Calculated properties

According to DFT (PBEsol), zeta′-Au₅Sn has a volume per atom of 18 Å³ per atom. Measurements on it find a volume of 17.88 Å³/atom (diffraction).